First-principles data

Crystal & Symmetry & Case & Theory & Result & measured \\
\hline
Na2WF6 & Immm & - & SevenNet-l3i5 (machine-learned potential) & Voigt–Reuss–Hill shear modulus 24.26 GPa; VRH Young's modulus 63.02 GPa; Hill-averaged Poisson ratio 0.299; isotropic aggregate VP 4.158 km/s; speed of sound (shear waves, polycrystal) 2.227 km/s; elastic-constant Debye temperature TD 315.2 K & - \\
B2 RuGa & Pm-3m & +1.5% biaxial strain in the (001) plane, other dimensions held & DFT (PBEsol) & D(E) averaged from about 0.2 eV below to about 0.2 eV above EF 0.910 states/eV per atom; mean Fermi velocity ⟨vF⟩ 4.777 10⁵ m/s; energy relative to the unstrained structure 8.605 meV/atom; average in-plane stress (σxx + σyy)/2 (tensile > 0) 7.022 GPa & - \\
C₈H₄N₂S₂ & P2₁/c & at 6 GPa & r2SCAN+rVV10 & volume per atom 9.3 Å3/atom & C8H4N2S2 (P21/c) at ambient pressure: volume 11.69 Å³/atom (153 K, diffraction) \\
NiCuPt & Imma & at 4.5 GPa & DFT (PBEsol) & a-axis lattice constant 4.639 angstrom; cell length b 4.665 angstrom; lattice parameter c 6.624 angstrom; crystallographic density Dx 14.70 g/cm³; mean nearest-neighbor separation 2.457 angstrom; average distance from the Pt site to its 16 nearest neighbors 2.764 angstrom & - \\